Within GGA-PBEsol, pyrite-type silicon diphosphide is found to have a mass per unit volume of 3.241 g/cm³, a mean distance to the closest neighbouring atom of 2.237 Å, a unit cell dimension a of 5.693 Å and a Si-site bond length averaged over the 6 nearest neighbours of 2.392 Å. When SiP2 (Pa-3) is measured, a = 5.691 Å (diffraction).
Within SevenNet-0 (machine-learned potential), BN (space group F-43m) (-1% biaxial strain in the (111) plane) is found to have an energy relative to the unstrained structure of 3.332 meV per atom and a mean biaxial stress (tension positive) of -9.156 GPa.